Computed values

MoSSe [P6̄m2, no. 187], -1% uniaxial strain parallel to [112̄0]
functional: GW (G₀W₀@PBE)
calculated band gap: 1.16 eV
observed: MoSSe (P3m1): band gap 1.96 eV (film, 1 layer, 13 K, scanning tunnelling spectroscopy)

Bi₂RuFeO₆ [C2/m, no. 12], at 1.5 GPa
functional: r2SCAN+rVV10
density of states within about 0.2 eV of the Fermi level: 0.305 states/eV per atom
spin polarisation near the Fermi level: -85.41 %
largest spin moment on one atom: 4.001 μB

MgZnTe2 [Cm], Cm order with 54% unlike pairs
functional: HSE03
remark: doubtful: it includes the strain energy of another functional's geometry
energy relative to the Cm order with 58% unlike pairs: 3.245 meV/atom

HfTi₆C₇ [R3̄m, no. 166], under biaxial strain of -1.5% in the (0001) plane
functional: DFT-PBE
density of states within about 0.4 eV of the Fermi level: 0.164 states/eV per atom
energy relative to the unstrained cell: 8.268 meV/atom
mean in-plane stress, positive in tension: -8.405 GPa

Ni4AgAuSn2 [R3m]
functional: PET-OMat-S (machine-learned potential)
volume: 15.1 Å³ per atom

Mg₂LiGe [F4̄3m, no. 216]
functional: AM05
calculated band gap: 0.00 eV

Cd2ZnS2Se [P3m1], +1.5% biaxial strain in the (0001) plane
functional: SevenNet-0 (machine-learned potential)
volume: 25.7 Å³ per atom

zinc metasilicate [C2/m, no. 12]
functional: DFT-PBEsol
calculated smallest direct gap: 2.588 eV

LaLuCu₂O₄ [C2/m, no. 12]
functional: DFT-PBE
formation energy: -2.39 eV per atom

Na₂Hf₃Cl₈ [R3m, no. 160], +4.5% biaxial strain parallel to (112̄0), zero out-of-plane strain
functional: DFT-PBEsol
energy relative to the unstrained cell: 18.53 meV/atom
mean in-plane stress, positive in tension: 2.843 GPa

Sr₃Mn₂O₅F₂ [I4/mmm, no. 139]
functional: DFT-r2SCAN
largest spin moment on one atom: 3.500 μB

B₂NP [R3m, no. 160]
functional: DFT-PBE
remark: without LO-TO splitting
highest zone-center phonon frequency: 996 cm⁻¹